When trichromium silicide (space group Pm-3n) (-1.2% equibiaxial strain in (001)) is calculated with r2SCAN, the electronic density of states near the Fermi level (within about 0.2 eV) is 0.636 states/eV per atom, the strain energy E_s is 6.208 meV atom⁻¹ and the ⟨σ_∥⟩ (tension positive) is -7.572 GPa.
When LiSc2In (space group Cmcm) is calculated with r2SCAN, the electronic density of states near the Fermi level (within about 0.2 eV) is 0.862 states/eV per atom.
We ran r²SCAN+rVV10 on Cr3N2 (space group R-3m) and found that its atomic volume is 9 A^3/atom.
We ran r2SCAN on BaGa (space group R-3m) (+3% uniaxial strain along [11-20], other dimensions held) and found that its mean nearest-neighbour distance is 3.027 angstrom, its d_min(Ba–first shell) is 3.488 angstrom and its longest center-to-vertex distance in the Ba coordination polyhedron is 3.537 angstrom.
When FeWV2Ta2 (space group P4mm) is calculated with PBEsol, the lowest zone-center optical phonon frequency (negative if imaginary) is 69.06 cm⁻¹.
We ran r2SCAN on Au3Ag3Pt2 (space group Fmmm) and found that its mean interatomic distance between gold and its 12 nearest neighbouring atoms is 2.872 angstrom.
When Sc2Pd2AgAu (space group Amm2) is calculated with WC, the electronic density of states near the Fermi level (within about 0.2 eV) is 0.604 states/eV per atom.
When Sn7S5Se2 (space group R-3m) is calculated with rMS-RPBEl, the E_form is -0.3 eV atom⁻¹.
When ordered Sr0.25Ca0.75Ge (space group Cm) (+1% uniaxial strain parallel to [100]) is calculated with r2SCAN, the atomic volume is 26 A^3/atom.
When Fe2CoGe (space group P4/mmm) (-1% biaxial strain in the (100) plane) is calculated with HSE06, the atomic volume is 13 A^3/atom.
We ran Stillinger-Weber (force field) on CdHg3SSe2Te (space group Cm) and found that its atomic volume is 29 A^3/atom.
We ran HSE06 on Zn4Mg2Se4STe (space group P1) and found that its harmonic mean of the directional hole effective masses is 0.378 mₑ, its G_H is 23.26 GPa, its aggregate Young's modulus Y (VRH) is 61.30 GPa, its highest zone-center phonon frequency of the computed cell is 332.3 cm⁻¹, its excess enthalpy over a mechanical mixture of P3 Mg2Zn4S5Te and P3 Mg2Zn4Se5Te is -1.664 meV atom⁻¹ and its Poisson's ratio from the Hill-averaged bulk and shear moduli is 0.318.
We ran PBEsol on stannite Cu2CdSiTe4 (space group I-42m) (+2% biaxial strain in the (110) plane) (remark: without LO-TO splitting) and found that its maximum zone-center phonon frequency (no LO-TO splitting) is 338 cm⁻¹.
We ran r2SCAN on ordered LiIn0.5Ga0.5Se2 (space group I-4) (pressure: 8 GPa) (remark: without LO-TO splitting) and found that its maximum zone-center phonon frequency (no LO-TO splitting) is 493 cm⁻¹.
We ran HSE06 on YTa2Si2C (space group P4/mmm) (on the lattice of YMo2Si2C) and found that its calculated band gap is 0.0 eV.
We ran PBEsol on Ti4Ni4In2SbP (space group I-4) and found that its stiffness matrix element C33 is 246.5 GPa, its stiffness matrix element C44 is 70.89 GPa, its Poisson's ratio from the Hill-averaged bulk and shear moduli is 0.278, its v_L (polycrystal) is 5.880 km s⁻¹, its transverse sound velocity v_t of the polycrystalline aggregate is 3.263 km s⁻¹ and its Debye temperature derived from elastic moduli is 429.9 K.
When ordered MgS0.2Te0.8 (space group I-4) is calculated with SG4, the lowest zone-center optical phonon frequency (negative if imaginary) is 55.98 cm⁻¹, the mean high-frequency relative permittivity is 5.521, the direction-averaged n(0) is 2.350 and the double refraction (n_e − n_o) is -0.005.
We ran OFR2 on Si5C (space group I-4m2) (under biaxial strain of +2.25% in the (001) plane, other dimensions fixed) and found that its calculated band gap is 0.0 eV.
We ran HSE06 on ZnLiCsF6 (space group P312) and found that its E_form is -1.9 eV atom⁻¹.
We ran PBEsol+D3(BJ) on chalcopyrite ZnGeP2 (space group I-42d) (+2.25% shear strain between [100] and [001]) and found that its strain energy E_s is 1.929 meV atom⁻¹ and its shear stress is 1.435 GPa.
We ran PET-OMat-S (machine-learned potential) on AuPd2NbMg2 (space group I4/mmm) and found that its E_form is -0.5 eV atom⁻¹.
We ran SevenNet-0 (machine-learned potential) on Sc2ZrPdPt2 (space group C2/c) (+2% biaxial strain in the (001) plane) (remark: without LO-TO splitting) and found that its maximum zone-center phonon frequency (no LO-TO splitting) is 185 cm⁻¹.
When gamma′-tetracobalt nitride (+3% equibiaxial strain in (111)) is calculated with AM05, the net magnetization is 1.2 Bohr magnetons per atom.
When CuIrMo6 (space group Pm-3) is calculated with r2SCAN, the electronic density of states near the Fermi level (within about 0.2 eV) is 1.050 states/eV per atom.
When Al2In4AsSb5 (space group P3m1) (+1% equibiaxial strain in (0001)) is calculated with HSE06, the calculated minimum direct band gap is 0.280 eV, the strain energy E_s is 2.121 meV atom⁻¹ and the ⟨σ_∥⟩ (tension positive) is 1.061 GPa.
We ran r2SCAN on L12 Rh3Ti (-1.5% uniaxial strain parallel to [111]) and found that its electronic density of states near the Fermi level (within about 0.2 eV) is 0.843 states/eV per atom, its Fermi velocity averaged over the Fermi surface is 4.355 10⁵ m/s, its strain energy E_s is 4.456 meV atom⁻¹ and its uniaxial stress (tension positive) is -6.902 GPa.
We ran optB88-vdW on Sc2PN (space group P4/mmm) (pressure: 3 GPa) and found that its lowest zone-center optical phonon frequency (negative if imaginary) is -145.3 cm⁻¹.
We ran LDA on rhombohedral barium titanate (space group R3m) (+1.5% uniaxial strain parallel to [11-20]) and found that its atomic volume is 12 A^3/atom. When unstrained BaTiO3 (R3m) is measured, the volume is 12.83 Å³/atom (diffraction).
When Ba2SH2 (space group P-3m1) (pressure: 4.5 GPa) is calculated with HSE06, the calculated minimum direct band gap is 3.174 eV.
When In3Ga3Sb4As2 (space group P3m1) is calculated with HSE06 (remark: doubtful: it includes the strain energy of another functional's geometry), the E_form is -0.2 eV atom⁻¹.
We ran HSE06 on ordered Mg1.5Hg0.5PbS3 (space group P3m1) (remark: without LO-TO splitting) and found that its maximum zone-center phonon frequency (no LO-TO splitting) is 360 cm⁻¹.
When CaCo2SiGa (space group I4mm) is calculated with PBEsol+DMFT, the largest screened d-shell local moment in the paramagnetic phase is 0.111 Bohr magnetons, the maximum short-time (τ = 0) d-shell moment is 1.374 Bohr magnetons and the quasiparticle mass enhancement is 1.271.